Calculated properties

Al2PAs (R3m), on the lattice of Ga2PAs by PET-OMat-S+D3(BJ) (machine-learned potential) → C44 37.53 GPa, VRH Poisson's ratio 0.274, polycrystalline longitudinal elastic wave velocity vl 6.668 km s⁻¹, aggregate shear-wave velocity VS 3.720 km s⁻¹, Debye temperature from elastic constants 443.3 K
orthorhombic V2TiHfO8 (Imm2, #44), +1.6% isotropic strain within the (001) plane by LDA → N(E) within ~0.4 eV of EF 0.383 states/eV per atom, DOS spin polarization near EF 68.88 %, largest atomic spin magnetic moment 0.744 μB, elastic strain energy 6.372 meV/atom, mean in-plane stress (negative in compression) 6.392 GPa
hexagonal Cu6PtCo (P-6m2, #187), -1.5% isotropic strain within the (0001) plane by GGA-PBE → mean atomic volume 12.2 Å³ per atom
trigonal WMoS2Se2 (P3m1, #156) by GGA-PBEsol (remark: doubtful: it includes the strain energy of another functional's geometry) → formation energy from the elements -0.79 eV per atom
bct Sn (I4/mmm), +2.4% biaxial strain in the (110) plane by r²SCAN → mean atomic volume 27.7 Å³ per atom; vs measured: unstrained Sn (I4/mmm): volume 29.51 Å³/atom (diffraction)
rhombohedral VTiC2 (R-3m, #166), +2% equibiaxial strain in (11-20), other strain components zero by r²SCAN → N(E) within ~0.2 eV of EF 0.438 states/eV per atom, mean carrier speed at the Fermi energy 4.018 10⁵ m/s, elastic strain energy 16.10 meV/atom, mean in-plane stress (negative in compression) 13.18 GPa
trigonal AlGa2AsSb2 (P3m1, #156) by HSE → calculated band gap 0.00 eV
K2BiAsSnS6 (P3), +3% biaxial strain in the (0001) plane by r²SCAN → length of lattice vector a 7.034 Å, c lattice constant 7.295 Å, density ρ 3.576 g/cm^3, nearest-neighbor distance averaged over all atoms 2.590 Å, shortest bond length from As to its first coordination sphere 2.306 Å, longest As–X distance (X = first-shell neighbor) 2.306 Å
monoclinic Pb5S4Se (C2/m, #12), +1.5% isotropic strain within the (001) plane by SevenNet-l3i5 (machine-learned potential) → mean atomic volume 28.2 Å³ per atom
rock-salt nickelous oxide, +2% equibiaxial strain in (001), other strain components zero by MACE-MPA-0 (machine-learned potential) (remark: not the ground state) → elastic strain energy 11.09 meV/atom, mean in-plane stress (negative in compression) 8.971 GPa
NiAs-type magnesium telluride by revPBE → CBM effective mass 0.29 mₑ
GaAlO3 (R-3), +0.8% biaxial strain in the (0001) plane by GGA-PBE → strain perpendicular to the (0001) plane -0.460 %